Simulation summary

| formula | symmetry | system | functional | remark | computed Eg^dir [eV] | measured |
|---|---|---|---|---|---|---|
| tetragonal lead titanium oxide | - | [001] axis strained uniaxially by +1.6% | GW (G0W0@PBE) | - | 4.491 | - |
| Sr2HfPbO6 | Fm-3m, cubic | under 3 GPa pressure | mBJ | - | 4.204 | - |
| ordered MgS0.5Se0.5 | P4/mmm, tetragonal | [110] axis strained uniaxially by +0.75% | DFT-LDA | - | 2.046 | - |
| ordered Ge0.25Si0.75O2 | C2/m, monoclinic | +2% (010) biaxial strain, out-of-plane dimension fixed | HSE06@PBE | - | 5.609 | - |
| layered hexagonal aluminum nitride | P6_3/mmc, hexagonal | [0001] axis strained uniaxially by +2.4% | B3LYP | - | 4.979 | AlN (F-43m): smallest direct gap = 5.93 eV (film, spectroscopic ellipsometry) |
| In3P2Sb | I-4m2, tetragonal | under 4.5 GPa pressure | PBE0 | - | 1.545 | - |
| Tl3AsS3 | R3m, rhombohedral | biaxial ε∥ = -2%, (11-20) plane | HSE06@PBE | - | 1.353 | - |
| rock salt barium sulphide | Fm-3m, cubic | [001] axis strained uniaxially by +2% | GW (G0W0@PBE) | - | 3.533 | unstrained BaS (NaCl type, Fm-3m): smallest direct gap = 3.94 eV (single crystal, 2 K, direct gap at X point) |
| CuInGeS4 | I-4, tetragonal | biaxial ε∥ = -1.2%, (001) plane | DFT-LDA | - | 1.174 | - |
| trigonal selenium | - | [11-20] axis strained uniaxially by +1% | DFT-LDA | doubtful: it relaxed to a cell whose proportions differ from the given one's by over 8% | 0.269 | unstrained Se (P3221): smallest direct gap = 1.95 eV (at an unstated temperature) |
| AgBiO2 | C2/m | +2.4% uniaxial strain along [001] | HSE06@PBE | - | 3.119 | - |
| CdIn2Se2Te2 | C2, monoclinic | [100] axis strained uniaxially by +3% | mBJ | - | 1.607 | - |
| InB2P3 | R3, rhombohedral | - | GGA-PBE | - | 0.674 | - |
| CO2 (carbon dioxide) | C2, monoclinic | - | DFT-LDA | - | 7.633 | - |
| ordered Rb0.5Li0.5NbO3 | R32, rhombohedral | - | GGA-PBEsol | - | 1.749 | - |
| ordered Mg0.25Zn0.75S | Pmm2, orthorhombic | - | HSE06@PBE | - | 3.387 | Mg0.25Zn0.75S (alloy, P63mc): band gap = 3.95 eV (film, 300 K, optical transmission) |